DFT results

compound, space group, system, functional, remark, result, observed
CsRbK4Cl6, "C2/m, No. 12", -, PET-OMat-S (machine-learned potential), without LO-TO splitting, top zone-centre optical mode 168 cm^-1, -
MgSnCl6, "R-3, No. 148", -, GGA-PBEsol, -, E_form -1.27 eV atom⁻¹, -
Pu2InGe, "P4/mmm, No. 123", -, PET-OMat-S (machine-learned potential), not the ground state, stiffness matrix element C44 54.36 GPa; highest phonon frequency at q = 0 for the cell used in the calculation 147.6 cm^-1; Poisson's ratio (Voigt–Reuss–Hill average) 0.327; longitudinal sound velocity vl (polycrystalline) 2.584 km/s; transverse wave speed cT in a polycrystalline solid 1.312 km/s; Debye temperature (elastic) 152.7 K, -
K2MnGeF6, "R-3, No. 148", -, PBEsol+DMFT, -, largest local d moment surviving at long times in the paramagnet 4.908 μB; highest instantaneous on-site magnetic moment of the d electrons 4.917 μB, -
wurtzite MgTe, P63mc, -3% uniaxial strain along [11-20], HSE, -, strain averaged over the two transverse directions 0.954 %, -
La5As4Sb, I4/mmm, -0.75% biaxial strain in the (001) plane, HSE, -, calculated band gap Eg 0.00 eV, -
ordered InSbSe1.5Te1.5, "P2/m, No. 10", -, r²SCAN+D3(BJ), -, E_form -0.33 eV atom⁻¹, -
lanthanum oxyorthosilicate (La2SiO5), "C2/c, No. 15", under biaxial strain of +1.5% in the (001) plane, HSE, -, electron band mass 0.67 m0, -
HZn2PS5, P-1, -, r²SCAN, doubtful, hole conductivity effective mass (directional harmonic mean) 1.267 m0, -
Hf2VNiSi4, "Pmm2, No. 25", same cell size and shape as Hf2TiNiSi4, r²SCAN, -, calculated band gap Eg 0.00 eV, -
SrTa4O11, "P6_322, No. 182", +1% axial strain in the [1-100] direction, GGA-PBEsol, -, mean atomic volume 13.1 Å³/atom, "unstrained SrTa4O11 (P6322): volume = 13.05 Å³/atom (295 K, diffraction)"
titanium orthosilicate (TiSiO4), "F-43m, No. 216", -, LDA, doubtful: it includes the strain energy of another functional's geometry, E_form -3.18 eV atom⁻¹, -
TaCr2BC, Pmc21, on the lattice of TaMo2BC, HSE, -, calculated band gap Eg 0.00 eV, -
BeIn2SiN4, "I-42m, No. 121", -, GGA-PBEsol, -, Debye temperature (elastic) 561.9 K, -
Ta6CoC3S6, "C2/m, No. 12", -, HSE, -, N(E) within ~0.4 eV of EF 0.189 states/eV per atom; electron spin polarization in an energy window around EF -0.42 %; maximum local spin moment 1.680 μB, -
In2GaN3, "P-4m2, No. 115", -, GFN1-xTB (tight binding), -, Hill-averaged shear modulus GH 35.84 GPa; VRH-averaged elastic modulus E 94.08 GPa; stiffness matrix element C11 137.2 GPa; stiffness matrix element C12 47.40 GPa; stiffness matrix element C13 66.82 GPa; stiffness matrix element C33 115.5 GPa, -
Zn6STe5, "P3m1, No. 156", -, GGA-PBEsol, -, hole conductivity effective mass (directional harmonic mean) 0.224 m0, -
W5Ag3, "C2/m, No. 12", -, LAK, -, calculated band gap Eg 0.00 eV, -
LaCoZn6, P4/mmm, -, vdW-DF-cx, not the ground state, N(E) within ~0.2 eV of EF 0.863 states/eV per atom; electron spin polarization in an energy window around EF -13.17 %; maximum local spin moment 0.536 μB, -
LaRhPdSbAs, "P4/nmm, No. 129", under biaxial strain of -4.5% in the (001) plane, OFR2, doubtful, N(E) within ~0.2 eV of EF 0.439 states/eV per atom, -
ScTiHfN, "P-3m1, No. 164", -, PET-MAD-S 1.6 (machine-learned potential), -, mean atomic volume 16.0 Å³/atom, -
Zr4SnSe6Te4, "P3m1, No. 156", -, r²SCAN, -, N(E) within ~0.4 eV of EF 0.189 states/eV per atom, -
Nb3Se2, "I4/mmm, No. 139", -, r²SCAN+D3(BJ), -, N(E) within ~0.2 eV of EF 0.395 states/eV per atom, -
MgHg2Zn3Te6, P3m1, -1.2% biaxial strain in the (10-10) plane, GGA-PBEsol, -, hole conductivity effective mass (directional harmonic mean) 0.124 m0; E_strained − E_unstrained 2.158 meV atom⁻¹; average of the two in-plane principal stresses (tension taken as positive) -0.897 GPa, -